TaTiBa₂O₆ in No. 123, ε_biax = -1% in the (001) plane | DFT (PBE) | average volume per atom 13.4 Å^3/atom
Si₃C₂Ge in No. 36 | PBE+rVV10L (remark: doubtful: it includes the strain energy of another functional's geometry) | ΔHf 0.10 eV/atom
HfSnPb₂O₆ in No. 123 | SevenNet-l3i5 (machine-learned potential) | ΔHf -1.96 eV/atom
SnCu₂Ir in No. 160, at a pressure of 2.5 GPa | DFT (PBEsol) | electronic density of states near the Fermi level (within about 0.2 eV) 0.266 states/eV per atom
double perovskite Pb₂MgTeO₆ in No. 225, ε_biax = -0.75% in the (001) plane | r2SCAN meta-GGA | average volume per atom 12.6 Å^3/atom; vs measured: unstrained Pb2MgTeO6 (Fm-3m): volume 12.72 Å³/atom (diffraction)
GaInSeTe in No. 160, ε_biax = +1.2% in the (0001) plane | HSE06@PBE | calculated band-gap energy 0.42 eV
RuSi in No. 187 | DFT-LDA | average volume per atom 12.9 Å^3/atom
Ge3SiO8 in Cmmm | DFT (PBEsol) | total (electronic + ionic) dielectric constant 13.2
NbTaY₂O₈ in No. 21, uniaxial strain ε = -1.2% along [001] | PET-MAD-S 1.6+D3(BJ) (machine-learned potential) | strain energy Es 0.725 meV atom⁻¹ | stress along the uniaxial loading direction (positive for tension) -1.246 GPa
hexagonal InNi₂ in No. 194, at a pressure of 8 GPa | r2SCAN meta-GGA | volume change -4.497 %
Mg3Cu2O4Cl2 in I4/mmm, at 3 GPa | PET-OMAD-S (machine-learned potential) | average volume per atom 11.9 Å^3/atom
AlB₆N₇ in No. 42, at a pressure of 4 GPa | GFN1-xTB (tight binding) | directional harmonic mean hole mass ⟨1/mh*⟩⁻¹ 3.370 m_0